- cubic barium zirconate, +0.75% [001]/[110] shear strain: optB88-vdW theoretical smallest direct gap 3.321 eV [lab value: unstrained BaZrO3 (cubic perovskite, Pm-3m): smallest direct gap = 4.86 eV (UV-visible transmittance)]